Computed values

PET-MAD-S 1.6+D3(BJ) (machine-learned potential) run on AlCl3 [C2/m], -2.25% biaxial strain in the (001) plane finished: volume = 21.2 Å³/atom; vs observed: unstrained AlCl3 (C2/m): volume = 22.09 Å³/atom (diffraction)
DFT-LDA run on Ca3AsCl3 [Pm-3m] finished: isotropic Poisson ratio (VRH) = 0.230, longitudinal wave speed cL in a polycrystal = 5.509 km s⁻¹, transverse wave speed cT in a polycrystalline solid = 3.261 km s⁻¹, Debye temperature from elastic wave velocities = 365.5 K
DFT (PBEsol) run on Fe1 O6 Pb2 Ta1 [Fm-3m, no. 225] (remark: doubtful: the run may have ended in a false, metastable or unconverged electronic or spin state) finished: total magnetic moment per atom = 0.17 μB/atom
DFT-LDA run on As1 Te1 [Fm-3m, no. 225], -1% isotropic strain within the (001) plane finished: volume = 24.0 Å³/atom
DFT (PBEsol) run on Co4 Cr1 Fe1 Ge2 [R-3m, no. 166], -1% isotropic strain within the (0001) plane finished: volume = 11.2 Å³/atom
DFT (PBE) run on Pt1 Rh1 [R-3m, no. 166], biaxially strained by -4.5% in the (10-10) plane, cell otherwise fixed finished: DOS near EF (about ±0.2 eV) = 1.510 states/eV per atom, Fermi velocity averaged over the Fermi surface = 4.656 10⁵ m/s, strain energy Es = 129.6 meV per atom, average in-plane stress (σxx + σyy)/2 (tensile > 0) = -35.68 GPa
PET-OMAD-S (machine-learned potential) run on Ge4 Hf1 O16 Si2 Sn1 [Cm, no. 8], biaxially strained by -3% in the (100) plane, cell otherwise fixed finished: strain energy Es = 38.23 meV per atom, average in-plane stress (σxx + σyy)/2 (tensile > 0) = -22.63 GPa
DFT-LDA run on Al1 Cu2 In1 O4 [C2/m, no. 12] finished: average electron effective mass = 0.51 m_e
AM05 run on L12 Mg3In [Pm-3m] finished: volume = 22.3 Å³/atom
DFT (PBE) run on Ba1 Hf1 O6 Sr1 Ti1 [Cm, no. 8], uniaxial [001] strain of -1% finished: average electron effective mass = 0.68 m_e
PET-OMat-S (machine-learned potential) run on HfTiNbWN4 [P2/m] finished: isotropic shear modulus μ (Hill approximation) = 112.8 GPa, Hill-averaged Young's modulus = 300.0 GPa, isotropic Poisson ratio (VRH) = 0.330, longitudinal wave speed cL in a polycrystal = 6.390 km s⁻¹, transverse wave speed cT in a polycrystalline solid = 3.222 km s⁻¹, Debye temperature from elastic wave velocities = 488.4 K
r2SCAN meta-GGA run on Fe2 Ge1 Mn1 [R-3m, no. 166] finished: theoretical bandgap = 0.00 eV
PET-OMAD-S (machine-learned potential) run on Ba2 La1 Nb1 O6 [C2/m, no. 12], -2.4% isotropic strain within the (001) plane finished: lowest ω_opt(Γ) (< 0 if imaginary) = 102.3 cm⁻¹
DFT (PBEsol) run on Li2S [Fm-3m], at 4 GPa finished: calculated density = 1.791 g cm⁻³; vs observed: Li2S (Fm-3m) at ambient pressure: density = 1.66 g/cm³
GFN1-xTB (tight binding) run on hexagonal diamond tin [P6_3/mmc, no. 194] (remark: without LO-TO splitting) finished: ω_max(Γ) = 224 cm⁻¹; vs observed: Sn (β-Sn, I41/amd): highest zone-centre phonon = 126.6 cm⁻¹ (Γ5 mode, zero-pressure value of fit to pressure data, Raman spectroscopy)
SCAN run on SbO2 [Pna21] finished: theoretical lowest direct bandgap = 2.393 eV; vs observed: band gap = 3.26 eV (powder, UV-vis absorption at room temperature)
DFT-LDA run on zirconium ditelluride (ZrTe2) [P6_3/mmc, no. 194] finished: density of states at the Fermi energy = 0.334 states/eV per atom, energy difference ΔE with respect to the octahedral 1T phase = 130.0 meV per atom, isotropic shear modulus μ (Hill approximation) = 11.05 GPa, Hill-averaged Young's modulus = 30.01 GPa, isotropic Poisson ratio (VRH) = 0.358
DFT-LDA run on Na3 P1 S2 Se2 [Fmm2, no. 42] finished: volume = 21.2 Å³/atom
SCAN run on Hf1 O6 Pb2 Ti1 [P4mm, no. 99], +1% isotropic strain within the (001) plane finished: theoretical lowest direct bandgap = 3.152 eV
DFT (PBEsol) run on Ge2 Si1 Sn1 [R3m, no. 160], -1% isotropic strain within the (10-10) plane finished: DOS near EF (about ±0.2 eV) = 0.066 states/eV per atom, strain energy Es = 2.238 meV per atom, average in-plane stress (σxx + σyy)/2 (tensile > 0) = -1.343 GPa
DFT (PBE) run on Ga2 Se1 Te2, free-standing 2D crystal, constrained to the Sb2SeTe2 lattice (remark: doubtful) finished: DOS near EF (about ±0.2 eV) = 0.679 states/eV per atom
GFN1-xTB (tight binding) run on CSi3 [R3m], +2.4% biaxial strain in the (0001) plane finished: strain energy Es = 11.09 meV per atom, average in-plane stress (σxx + σyy)/2 (tensile > 0) = 4.600 GPa
r2SCAN meta-GGA run on Al1 As1 In2 Sb2 [P3m1, no. 156], biaxially strained by +3% in the (0001) plane, cell otherwise fixed finished: strain energy Es = 20.14 meV per atom, average in-plane stress (σxx + σyy)/2 (tensile > 0) = 3.230 GPa
PET-MAD-S 1.6 (machine-learned potential) run on Pb4 S1 Se3 [I4/mmm, no. 139] finished: E_form = -0.68 eV/atom